With vdW-DF3-opt2, we obtain for Ta2SiGe (#26) a DOS near E_F (about ±0.2 eV) of 0.729 states/eV per atom.
Calculations on the indium scandium nitride InSc4N5 (#87) ((001) plane strained biaxially by +1.5%, remaining dimensions unchanged) with PBE0 yield a calculated E_g (direct) of 3.274 eV.
With r2SCAN, we obtain for intermetallic MnFe2Ni8 (#12) a DOS near E_F (about ±0.4 eV) of 0.744 states/eV per atom, a spin polarization near E_F of -59.84 % and a max. atomic spin moment m_s of 3.546 μB.
With HSE06, we obtain for the hafnium magnesium carbide Hf2Mg2C (#166) (lattice fixed to that of Hf2In2C) a calculated band gap of 0.00 eV.
With PBEsol, we obtain for Li4SiGeS6 (#8) (ε_biax = +3% in the (001) plane) a total energy per atom referenced to zero strain of 6.971 meV atom⁻¹ and a mean in-plane stress σ_∥ (positive = tensile) of 1.964 GPa.
With HSE06+D3(BJ), we obtain for HfZrTaTe6 (Cm) an enthalpy of formation of -0.80 eV/atom.
Calculations on intermetallic VPd2 (#71) ((010) plane strained biaxially by +2%, remaining dimensions unchanged) with rev-vdW-DF2 yield a DOS near E_F (about ±0.2 eV) of 0.891 states/eV per atom and a mean carrier speed at the Fermi energy of 3.756 10⁵ m/s.
Calculations on the rubidium lithium tungsten oxide RbLiWO4 (#173) (lattice fixed to that of RbLiCrO4) with PBEsol yield an elastic modulus C33 of 79.37 GPa, an elastic modulus C44 of 18.23 GPa, a Poisson's ratio (Voigt–Reuss–Hill average) of 0.396, a v_L (polycrystal) of 3.429 km s⁻¹, a transverse acoustic velocity v_T in polycrystalline form of 1.426 km s⁻¹ and a Debye temperature Θ_D from the average sound velocity of 189.5 K.
With PBEsol, we obtain for Ga2Al5P4As3 (#160) ((10-10) plane strained biaxially by +1.5%, remaining dimensions unchanged) (remark: doubtful) an electron effective mass of 0.35 mₑ.
With r2SCAN, we obtain for the lithium gallium nitride Li3GaN2 (#206) ((110) plane strained biaxially by -3%, remaining dimensions unchanged) a directionally averaged hole effective mass (harmonic mean) of 0.747 mₑ, a total energy per atom referenced to zero strain of 15.54 meV atom⁻¹ and a mean in-plane stress σ_∥ (positive = tensile) of -9.797 GPa.
Calculations on wurtzite-kesterite Ag2ZnSiS4 with GLLB-SC yield an electron effective mass of 0.23 mₑ.
Calculations on M'-LuTaO4 with GAM (remark: doubtful: it relaxed to a cell whose proportions differ from the given one's by over 8%) yield an average volume per atom of 12.9 Å3/atom. Measurements on it find a volume of 11.92 Å³/atom (diffraction).
With PET-OMat-S (machine-learned potential), we obtain for intermetallic Nb2RuMo (#123) a min. optical phonon freq. at Γ (imag. as negative) of 122.7 cm^-1.
Calculations on intermetallic Be5Fe (#216) (+3% strain along [001], no Poisson relaxation) with PET-OMat-S (machine-learned potential) yield a total energy per atom referenced to zero strain of 5.011 meV atom⁻¹ and a longitudinal stress in uniaxial tension (+) or compression (−) of 6.409 GPa.
With PBEsol, we obtain for Al4NP2Sb (Pmm2) (on the lattice of Ga4NP2Sb) a calculated band gap of 0.00 eV.
Calculations on C4H9P7 (#11) with HSE06+D3(BJ) yield an average volume per atom of 13.2 Å3/atom.
Calculations on HfZrIr2Co2In2 (#115) ((001) plane strained biaxially by -2.4%, remaining dimensions unchanged) with v2-sregTM yield a net magnetization of 0.25 Bohr magnetons per atom.
With r2SCAN+SOC, we obtain for Ti2GeN (P63/mmc) a DOS near E_F (about ±0.2 eV) of 0.505 states/eV per atom.
Calculations on the lutetium aluminum gallium nitride LuAl2GaN4 (#65) with PBEsol (remark: doubtful) yield an electron effective mass of 0.34 mₑ.
With r2SCAN, we obtain for SrIrRu (Imma) a DOS near E_F (about ±0.2 eV) of 1.188 states/eV per atom, an arithmetic mean of the Voigt and Reuss shear moduli of 38.32 GPa, a modulus of elasticity (Hill average) of 105.7 GPa, a Poisson's ratio (Voigt–Reuss–Hill average) of 0.379, a v_L (polycrystal) of 4.204 km s⁻¹ and a transverse acoustic velocity v_T in polycrystalline form of 1.857 km s⁻¹.
With BEEF-vdW, we obtain for intermetallic Pd3CoPtNi5 (#6) (ε_biax = -1.5% in the (001) plane) a DOS near E_F (about ±0.2 eV) of 1.341 states/eV per atom, a spin polarization near E_F of -68.75 % and a max. atomic spin moment m_s of 1.865 μB.
With HSE06, we obtain for intermetallic CoPtAgCu (#25) an enthalpy of formation of -0.09 eV/atom.
Calculations on ReCl6 (P-31m) with r2SCAN+rVV10 yield an a of 5.921 Å, a cell parameter along the c axis of 5.435 Å, a mass per unit volume of 4.015 g/cc, an average distance from each atom to its closest neighbor of 2.283 Å, a minimum distance from Re to its nearest neighbors of 2.283 Å and a maximum first-shell bond length around rhenium of 2.283 Å.
With r2SCAN, we obtain for CaLaPt2Ni6B2 (#191) a 589 nm reflectivity of 54.74 %, a refractive index n (λ = 589 nm) of 3.307, an extinction coefficient at 589 nm of 3.268, a refractive index n (λ = 193 nm) of 1.373 and an extinction coefficient at 193 nm of 1.805.
With HSE06, we obtain for antifluorite Mg2Ge (Fm-3m) (+1% biaxial strain in the (111) plane) a calculated E_g (direct) of 1.565 eV, a total energy per atom referenced to zero strain of 1.747 meV atom⁻¹ and a mean in-plane stress σ_∥ (positive = tensile) of 1.273 GPa. Measurements on unstrained Mg2Ge (fluorite, Fm-3m) find a smallest direct gap of 1.6 eV (Γ15 to Γ1 transition, from optical spectra).
Calculations on Ir2BiAsS2 (P21) with PBEsol+U yield an electron effective mass of 0.57 mₑ.
With LDA, we obtain for BaCaGeS4 (#11) (remark: doubtful: it includes the strain energy of another functional's geometry) an enthalpy of formation of -1.61 eV/atom.
Calculations on the platinum cobalt lead oxide PtCoPb2O6 (#148) with r2SCAN yield a net magnetization of 0.33 Bohr magnetons per atom.
With GW (G₀W₀@r2SCAN), we obtain for C10H10O4Te2 (#2) a calculated E_g (direct) of 5.073 eV.
With LDA, we obtain for CuNi5Mn2 (I4/mmm) a net magnetization of 1.03 Bohr magnetons per atom.
Calculations on the cerium iron germanide CeFeGe2 (#63) (lattice fixed to that of CeFeSi2) with r2SCAN yield a DOS near E_F (about ±0.2 eV) of 1.050 states/eV per atom.
With PET-OMAD-S (machine-learned potential), we obtain for the zinc tungsten sulfide ZnWS4 (#13) an arithmetic mean of the Voigt and Reuss shear moduli of 12.52 GPa, a modulus of elasticity (Hill average) of 31.92 GPa, a Poisson's ratio (Voigt–Reuss–Hill average) of 0.275, a v_L (polycrystal) of 2.838 km s⁻¹, a transverse acoustic velocity v_T in polycrystalline form of 1.580 km s⁻¹ and a Debye temperature Θ_D from the average sound velocity of 190.4 K.